Crystal, Method, Theoretical band gap [eV], measured
zinc-blende ScN, DFT (PBE), 2.4, "ScN (rock salt, Fm-3m): band gap = 1.2 eV (ARPES)"